{"compound": "Zr3Se4Te2", "space_group": "P-3m1", "system": "on the lattice of Sn3Se4Te2", "method": "rVV10", "lowest optical phonon at the zone centre (negative if imaginary) [cm⁻¹]": 21.91}
{"compound": "CoSbTe", "space_group": "P2_13", "method": "SevenNet-0 (machine-learned potential)", "Poisson's ratio (Hill average)": 0.356, "longitudinal speed of sound in a polycrystal [km/s]": 4.130, "transverse speed of sound in a polycrystal [km/s]": 1.952, "elastic Debye temperature [K]": 238.6}
{"compound": "rock-salt indium(III) nitride", "system": "under uniaxial strain of +1% in the [111] direction", "method": "HSE06", "remark": "without LO-TO splitting", "highest zone-center phonon [cm⁻¹]": 273, "expt.": "InN (F-43m): highest zone-centre phonon = 457 cm⁻¹ (film, Raman scattering)"}
{"compound": "SnS2 (tin(IV) sulfide)", "space_group": "I4/mcm", "method": "LDA", "density of states within about 0.4 eV of the Fermi level [states/eV per atom]": 0.076}